DFT results

Q: What does r2SCAN meta-GGA give for PtAlSb [F-43m, No. 216]?
A: The bulk modulus is 125 GPa.

Q: What does r2SCAN meta-GGA give for Eu2ScNbO6 [C2/m, No. 12]?
A: The bulk modulus is 168 GPa.

Q: What does r2SCAN meta-GGA give for KLi2SrAs2 [P-3m1, No. 164] (ISPIN = 1)?
A: The bulk modulus is 26 GPa.

Task: estimate the r2SCAN meta-GGA result for RhB [P63/mmc].
Answer: bulk modulus 295 GPa

Task: estimate the r2SCAN meta-GGA result for ScNbB4 [P6/mmm].
Answer: bulk modulus 244 GPa

Q: What does r2SCAN meta-GGA give for WMoNi4Ir2 [P4/mmm, No. 123]?
A: The bulk modulus is 290 GPa.

Q: What does r2SCAN meta-GGA give for YRh2Ga2 [I4/mmm, No. 139]?
A: The bulk modulus is 130 GPa.

Q: What does r2SCAN meta-GGA give for Ta2CP [P63/mmc, No. 194]?
A: The bulk modulus is 252 GPa.

Q: What does r2SCAN meta-GGA give for GdRhPb [P-62m, No. 189]?
A: The bulk modulus is 104 GPa.

Task: estimate the r2SCAN+rVV10 result for SrPdF6 [R-3, No. 148].
Answer: bulk modulus 30 GPa

Q: What does r2SCAN meta-GGA give for TiAl2Ge [I4/mmm]?
A: The bulk modulus is 118 GPa.

Task: estimate the DFT (PBE) result for LaNi2Zn3 [P6/mmm, No. 191].
Answer: bulk modulus 95 GPa

Q: What does DFT (PBE) give for ReOs3 [P63/mmc, No. 194]?
A: The bulk modulus is 395 GPa.

Q: What does r2SCAN meta-GGA give for AgGaO2 [Pna21]?
A: The bulk modulus is 113 GPa.
As measured, AgGaO2 (delafossite, R-3m) has a bulk modulus of 172 GPa (powder, high-pressure X-ray diffraction).

Q: What does DFT (PBE) give for Ni4CuAl3 [R-3m, No. 166]?
A: The bulk modulus is 162 GPa.

Q: What does r2SCAN meta-GGA give for La3Ce4Th4 [I4/mmm, No. 139]?
A: The bulk modulus is 39 GPa.